Calculated properties

formula; symmetry; system; observed; method; result
Ni4SiO7; P6_3, hexagonal; -; -; PBE+U; "unit-cell edge length a 7.720 Å; c-axis lattice parameter 4.728 Å"
ordered LaRu3Si0.5Ge1.5; P-6m2, hexagonal; biaxially strained by -2.4% in the (0001) plane; -; DFT-PBEsol; "unit-cell edge length a 5.478 Å; c-axis lattice parameter 7.605 Å; theoretical density 9.496 g/cc; mean nearest-neighbor separation 2.574 Å; shortest La–neighbor distance in the first coordination shell 3.163 Å; maximum first-shell La–neighbour separation r_max 3.803 Å"
Hf2CoNi3Si4; C222, orthorhombic; biaxially strained by -0.75% in the (100) plane; -; DFT-PBE; "unit-cell edge length a 5.327 Å; unit-cell edge length b 9.630 Å; c-axis lattice parameter 5.251 Å; theoretical density 8.685 g/cc; mean nearest-neighbor separation 2.371 Å; shortest Ni–neighbor distance in the first coordination shell 2.252 Å"
Ag2MnTlF7; Imma, orthorhombic; -; -; PBE+U; "unit-cell edge length a 7.873 Å; unit-cell edge length b 11.24 Å; c-axis lattice parameter 8.022 Å"
CdPbS2; P4/mmm, tetragonal; -; -; DFT-PBE; "unit-cell edge length a 4.085 Å; c-axis lattice parameter 5.765 Å; theoretical density 6.622 g/cc; mean nearest-neighbor separation 2.883 Å; shortest S–neighbor distance in the first coordination shell 2.883 Å; maximum first-shell S–neighbour separation r_max 2.889 Å"
Eu3NbB7; Cmcm; -; -; PBE+U; "unit-cell edge length a 3.582 Å; unit-cell edge length b 16.87 Å; c-axis lattice parameter 9.792 Å"
ZnCdAl; P4mm; -1% uniaxial strain along [110]; -; DFT-PBEsol; "unit-cell edge length a 2.901 Å; c-axis lattice parameter 6.413 Å; theoretical density 6.302 g/cc; mean nearest-neighbor separation 2.673 Å; shortest Zn–neighbor distance in the first coordination shell 2.690 Å; maximum first-shell Zn–neighbour separation r_max 2.901 Å"
perovskite NaSbO3; Pnma, orthorhombic; starting from the orthorhombic Pnma phase; "a = 5.438, b = 7.662, c = 5.382 Å (diffraction, on the paper's own axes); NaSbO3 (brizziite, R-3): density 4.95 g/cm³ (calculated from X-ray cell)"; DFT (r2SCAN); "unit-cell edge length a 5.462 Å; unit-cell edge length b 7.672 Å; c-axis lattice parameter 5.384 Å; theoretical density 5.675 g/cc; mean nearest-neighbor separation 2.041 Å; shortest distance between sodium and a neighbouring atom 2.288 Å"
Ti3Co3Ge2Si; P-6, hexagonal; [1-100] axis strained uniaxially by +3.6%; -; DFT (r2SCAN); "unit-cell edge length a 6.211 Å; c-axis lattice parameter 3.700 Å; theoretical density 6.781 g/cc; mean nearest-neighbor separation 2.414 Å; shortest Si–neighbor distance in the first coordination shell 2.301 Å; maximum first-shell Si–neighbour separation r_max 2.582 Å"
Mn5FeSn2; Amm2; +2% uniaxial strain along [010]; -; DFT-PBEsol; "unit-cell edge length a 4.205 Å; unit-cell edge length b 5.476 Å; c-axis lattice parameter 9.217 Å; theoretical density 8.888 g/cc; mean nearest-neighbor separation 2.482 Å; shortest Sn–neighbor distance in the first coordination shell 2.684 Å"
Pb3ZrTi2O9; P4mm, tetragonal; biaxially strained by +3% in the (001) plane; -; DFT-PBEsol; "unit-cell edge length a 4.072 Å; c-axis lattice parameter 12.09 Å; theoretical density 7.888 g/cc; mean nearest-neighbor separation 2.070 Å; shortest Pb–neighbor distance in the first coordination shell 2.513 Å; maximum first-shell Pb–neighbour separation r_max 2.903 Å"
VCoSi; Pnma, orthorhombic; biaxially strained by +1.5% in the (001) plane; VCoSi (Pnma): a = 5.954, b = 3.596, c = 6.856 Å (293 K, diffraction, on the paper's own axes); DFT-PBEsol; "unit-cell edge length a 5.980 Å; unit-cell edge length b 3.573 Å; c-axis lattice parameter 6.677 Å; theoretical density 6.424 g/cc; mean nearest-neighbor separation 2.319 Å; shortest Co–neighbor distance in the first coordination shell 2.231 Å"
ordered Sn0.1Ge0.2Si0.7; R3m, rhombohedral; -; -; DFT-PBEsol; "unit-cell edge length a 3.947 Å; c-axis lattice parameter 48.50 Å; theoretical density 3.507 g/cc; mean nearest-neighbor separation 2.386 Å"
TaW2MoP4; Cm, monoclinic; biaxially strained by -0.8% in the (001) plane; -; DFT-PBEsol; "unit-cell edge length a 13.93 Å; unit-cell edge length b 3.195 Å; c-axis lattice parameter 5.628 Å; theoretical density 11.09 g/cc; mean nearest-neighbor separation 2.435 Å; shortest W–neighbor distance in the first coordination shell 2.435 Å"
Ti3NiSi4; Pm; +0.75% uniaxial strain along [001]; -; DFT-PBE; "unit-cell edge length a 4.960 Å; unit-cell edge length b 3.811 Å; c-axis lattice parameter 6.155 Å; theoretical density 4.580 g/cc; mean nearest-neighbor separation 2.436 Å; shortest Ti–neighbor distance in the first coordination shell 2.494 Å"
RuIrCo; Imm2, orthorhombic; -; -; DFT-PBE; "unit-cell edge length a 2.678 Å; unit-cell edge length b 3.695 Å; c-axis lattice parameter 7.895 Å; theoretical density 14.97 g/cc; mean nearest-neighbor separation 2.607 Å"